Simulation summary

BiRaO2I (Cmcm)
functional: GGA-PBEsol
volume: 25.9 Å³/atom

SnTa5 (Cmmm)
functional: r²SCAN
volume: 18.4 Å³/atom

MoHfN (P4/nmm)
functional: MACE-MPA-0 (machine-learned potential)
volume: 13.2 Å³/atom

LiAg3Pb4Te4F4 (I-42m)
functional: r²SCAN
volume: 22.5 Å³/atom

BaSrCdAs2 (Cmc21)
functional: CHGNet 0.3.0+D3(BJ) (machine-learned potential)
volume: 29.6 Å³/atom

LaCuO3 (P21/c)
functional: GGA-PBEsol
volume: 14.7 Å³/atom
lab value: LaCuO3 (P4/mmm): volume = 11.59 Å³/atom (diffraction)

Ruddlesden-Popper Cd2Rb3Cl7
functional: LDA
volume: 27.9 Å³/atom

ZrHfSeO5 (Pm)
functional: r2SCAN+D3(BJ)
volume: 13.2 Å³/atom